Computed values

Compound; Symmetry; Method; Result; expt.
orthorhombic GaPt3Y4; Pmm2; Eliashberg theory (on r²SCAN's linear response, with PBEsol's spin-orbit correction); "r2SCAN λ⟨ω²⟩ with spin-orbit correction where applied 77 meV²; α²F-weighted log-average phonon energy from r2SCAN, including any correction for SOC 10.9 meV"; -
Sn2Te3; R-3; HSE06 hybrid DFT; calculated direct band gap 0.39 eV; -
cotunnite HfO2; Pnma; r2SCAN meta-GGA; volume 9.9 A^3/atom; HfO2 (P21/c): volume = 11.53 Å³/atom (diffraction)
WAl5; P6322; r2SCAN meta-GGA; calculated band gap Eg 0.00 eV; -
orthorhombic SnCu2Tl2Te4(110) surface; Ibam; r²SCAN+rVV10; specific surface energy 0.31 J/m²; -
monoclinic AsS2; P21; G₀W₀@r²SCAN (with r²SCAN's spin-orbit coupling added); "calculated G0W0+SOC direct band gap 2.36 eV; calculated G0W0+SOC direct–fundamental gap difference 0.00 eV"; -
Ho6ErS8; Fm-3m; r2SCAN meta-GGA; "shear modulus G 57 GPa; modulus of elasticity 142 GPa"; -
monoclinic MnCu4Te4; C2/m; r²SCAN+U; heat of formation -0.15 eV/atom; -
cubic InIrSc2; Fm-3m; r2SCAN meta-GGA; intrinsic resistivity at 300 K 48.2 micro-ohm cm; -
trigonal AlSiTe3; P-31m; HSE06+D3; "calculated direct band gap 1.69 eV; volumetric mass density 5.39 g/cm3; energy relative to competing phases -62 meV per atom"; -
rhombohedral Sc2SbS; R-3m; r²SCAN+rVV10; "volumetric mass density 4.80 g/cm3; energy relative to competing phases 69 meV per atom; cohesive energy per atom 5.16 eV/atom; total DOS at the Fermi energy 0.46 per eV per atom"; -
ilmenite silver antimonate; -; r²SCANh; heat of formation -1.14 eV/atom; -